rock-salt SrSe (Fm-3m), S substituting for Se, 1 in 16
functional: LDA
substitution energy: -0.4 eV

orthorhombic Mn2InB2 (Cmmm), (100)-oriented surface, 7.2 Å slab
functional: PBE
remark: doubtful
density of states within about 0.2 eV of the Fermi energy: 1.258 states/eV per atom

orthorhombic LaTaO4, (010)-oriented surface, 7.3 Å slab
functional: PBEsol
EA: 3.3 eV

orthorhombic Au2S3 (Fdd2), (010)-oriented surface, 10.8 Å slab
functional: HSE06@PBE
remark: doubtful: the step to a band edge, which was taken from another method's bands, may not hold here
calculated Eg^dir: 1.053 eV

rhombohedral ordered SnS0.5Se0.5 (R-3m), (11-20)-oriented surface, 8.3 Å slab
functional: PBEsol
surface energy per unit area: 0.3 J/m^2

rhombohedral ordered HgS0.5Te0.5 (R3m), Li-for-Hg substitution (Li(Hg)) (next to 3 S and 1 Te), site fraction 1/14
functional: PBE+D3(BJ)
density of states within about 0.4 eV of the Fermi energy: 0.146 states/eV per atom

monoclinic ordered In0.6Al0.4P0.6As0.4 (Cm), (010)-oriented surface, 6.1 Å slab
functional: PBE
ionization potential (IP): 5.2 eV

tetragonal InVO4 (I41/a)
functional: PBEsol
ε(0): 21

Ta3NbC4 (Cmmm), neutral C vacancy (next to 1 Nb and 5 Ta), 32-atom cell
functional: PBE
average displacement of first-nearest-neighbor atoms away from the defect site: 0.076 angstrom
maximum change in position of a host atom: 0.100 angstrom

cubic diamond (C)
functional: LDA
cell volume per atom: 6 Å³ per atom
experiment: volume 5.67 Å³/atom (diffraction)

gamma-Sn3N4, In-for-Sn substitution (In(Sn)) (4-fold site), site fraction 1/12
functional: HSEsol
remark: doubtful
net magnetic moment of the simulation cell (spin only): 1 Bohr magnetons

trigonal ordered Mg0.25Zn0.75O (P3m1), (11-20)-oriented surface, 8.1 Å slab
functional: HSE06
ionization potential (IP): 7.0 eV